Compound; Space group; lab value; Functional; Remark; Mean atomic volume [Å³/atom]
YAuAgAl; No. 216; -; PET-OMAD-S (machine-learned potential); -; 19.0
rhombohedral BaBiO3; R-3; volume = 16.52 Å³/atom (diffraction); HSE06; -; 16.4
SrCdCr2O8; No. 119; -; r²SCAN; -; 14.2
HfZrAg; I4mm; -; r²SCAN; -; 20.9
baryte (BaSO4); -; volume = 14.45 Å³/atom (diffraction); r2SCAN+D3(BJ)-ATM; -; 14.4
Ni5AsTe2; No. 69; -; rev-vdW-DF2; -; 16.2
Ga13C2; R-3m; -; r2SCAN+SOC; -; 19.4
B4AlSb3As2; Imm2; -; BEEF-vdW; -; 18.6
V3W3N4; No. 99; -; PBEsol; -; 10.2
HfPd2Cu; No. 139; -; r²SCAN; -; 15.3
Cu3Nb2O8; No. 2; -; PBEsol; not the ground state; 11.4
Zr2N2Se; No. 194; -; r²SCAN; -; 15.3
Sc3PdAg2; No. 123; -; PET-OMat-S (machine-learned potential); -; 19.6
V2Mo13; No. 2; -; r²SCAN; -; 15.3
ScRhGe; No. 189; -; HSE06; -; 16.3
Hf3ZrCo4Ni4Zn4; P-43m; -; PBEsol; -; 13.3
Mg2MnPd3; No. 164; -; r²SCAN; not the ground state; 15.4
Sc2TaCo3; P4/mmm; -; PBEsol; -; 14.5
TiV2C2; R-3m; -; PBEsol; -; 10.4
Fe6In2Sn3Pb; No. 44; -; PET-OMat-S (machine-learned potential); not the ground state; 18.4
FrLiHgSe2; No. 119; -; PBEsol; -; 28.2
Cu2InAlTe4; No. 121; -; HSE06; -; 29.0
BaSrMg2In6; No. 21; -; r²SCAN; -; 28.7
CaMgP2TeSe5; No. 1; -; MACE-MPA-0+D3(BJ) (machine-learned potential); -; 25.7
RhAl3; Pnma; -; PET-OMat-S (machine-learned potential); -; 16.0
Ni8PdAuSn2; No. 2; -; PBEsol; -; 12.7
V2Co3Pt; No. 65; -; r²SCAN; -; 11.8
Sr2TiMoO6; No. 123; -; HSE12s; doubtful: a missing or small moment may come from starting with too little spin, or none; 11.9
Y2Pt; Pnma; -; PET-OMat-S (machine-learned potential); -; 25.3
SiSSe; No. 14; -; r2SCAN+D3(BJ); -; 24.9
Zr2AuB2; No. 65; -; PBEsol; -; 13.9
Cd3Hg2STe4; No. 160; -; PET-OMat-S (machine-learned potential); -; 34.5